When B2 LiPd is calculated with r2SCAN meta-GGA, the formation energy is -0.4 eV/atom.

We ran r²SCAN+rVV10 on La4GePS2 (space group P2/m, no. 10) and found that its states at the Fermi level per eV per atom of its element (La 5d) is 0.38, its states at the Fermi level per eV per atom of its element (La 4f) is 0.058, its states at the Fermi level per eV per atom of its element (Ge 4s) is 0.001, its states at the Fermi level per eV per atom of its element (Ge 4p) is 0.16, its states at the Fermi level per eV per atom of its element (P 3p) is 0.053 and its states at the Fermi level per eV per atom of its element (S 3p) is 0.044.

When MnRhPd6 (space group C2/m, no. 12) is calculated with r2SCAN meta-GGA, the shear modulus is 65.6 GPa, the Young's modulus is 175 GPa, the Poisson ratio is 0.34, the density is 11.2 g/cm³, the hydrostatic bulk modulus is 177 GPa and the universal anisotropy index is 0.98.

When Y5Sn3 (space group P6_3/mcm, no. 193) is calculated with r2SCAN meta-GGA, the elastic constant (C11) is 146 GPa, the elastic constant (C12) is 43.3 GPa, the elastic constant (C13) is 28.2 GPa, the elastic constant (C33) is 109 GPa and the elastic constant (C44) is 45.1 GPa.

When Ba2NiZrS5 (space group Cmc2_1, no. 36) is calculated with r²SCAN+rVV10, the largest spin moment within a sphere is 1.30 μB and the best other order less best altermagnet is -51 meV per magnetic atom.

When NaEu3Ti4O12 (space group Pm, no. 6) is calculated with r2SCAN meta-GGA, the magnetisation is 1.01 T and the spin polarisation at Fermi level is 99 %.

We ran r2SCAN meta-GGA on Mg2Rh4Ga3 (space group C2/m, no. 12) and found that its reflectance (450 nm) is 48 %, its reflectance (550 nm) is 52 %, its reflectance (633 nm) is 51 % and its reflectance (650 nm) is 51 %.

We ran GW (G₀W₀@r²SCAN) on MgZn3S4 (space group P-43m, no. 215) and found that its calculated least direct gap is 4.02 eV, its quasiparticle weight at valence top is 0.78, its quasiparticle weight at conduction bottom is 0.82, its calculated band gap with spin-orbit coupling is 4.00 eV and its calculated least direct gap with spin-orbit coupling is 4.00 eV. Measurements on Zn0.75Mg0.25S (alloy, P63mc) find a band gap of 3.95 eV (film, 300 K, optical transmission).

We ran r2SCAN meta-GGA on Ca2RhSbO6 (space group P2_1/c, no. 14) and found that its elastic constant (C11) is 259 GPa, its elastic constant (C12) is 151 GPa, its elastic constant (C13) is 101 GPa, its elastic constant (C22) is 291 GPa, its elastic constant (C23) is 101 GPa and its elastic constant (C33) is 314 GPa.

When Ba2Ag4SbAs3 (space group P-4m2) is calculated with r2SCAN meta-GGA, the states at Fermi level with spin-orbit coupling is 0.31 per eV per atom.

We ran r2SCAN meta-GGA on Hg2PO3F (space group Ibam, no. 72) and found that its electron density of states mass is 0.41 m_e, its effective density of conduction states at 300 K is 6.5e+18 per cm³, its distance to the next conduction band is 1.09 eV, its hole mass is 0.61 m_e, its hole density of states mass is 0.65 m_e and its effective density of valence states at 300 K is 1.3e+19 per cm³.

When SrSb2S4 (space group Cmcm, no. 63) is calculated with r2SCAN meta-GGA, the r2SCAN gap without the coupling is 0.48 eV.